Computed values

monoclinic Ca2 O6 Ru1 Sb1 in C2/m; MS-PBEl; maximum site-projected spin moment: 0.806 Bohr magnetons
monoclinic F8 Mg2 Ni1 Sr1 in P2/m, uud spin arrangement; DFT-LDA; maximum site-projected spin moment: 1.642 Bohr magnetons; energy relative to the FM-initialized state: -1.057 meV per Ni atom
monoclinic As1 Cr1 Se4 in C2/m, uud spin arrangement; MVS; maximum site-projected spin moment: 2.903 Bohr magnetons
orthorhombic Ga1 U1 in Cmmm, initial space group Cmmm; r²SCAN (remark: doubtful); maximum site-projected spin moment: 2.399 Bohr magnetons
monoclinic B2 Co1 O6 Sr2 in C2/m, biaxially strained by +3% in the (001) plane, cell otherwise fixed; HSE; maximum site-projected spin moment: 2.751 Bohr magnetons
Ni2SiO4 in Fd-3m, +1% biaxial strain in the (001) plane; GGA-PBEsol; maximum site-projected spin moment: 1.554 Bohr magnetons; energy relative to the unstrained structure: 1.962 meV/atom; mean biaxial stress (tension positive): 3.632 GPa; vs measured: unstrained Ni2SiO4 (Pnma): ordered moment = 2.03 μB (for Ni, 2 K, neutron powder diffraction)
tetragonal Co1 S2 Zn1 in P-4m2; HSE12s; maximum site-projected spin moment: 2.636 Bohr magnetons
Cu2Cr3TaS8 in R-3m, spins parallel; HISS; maximum site-projected spin moment: 2.801 Bohr magnetons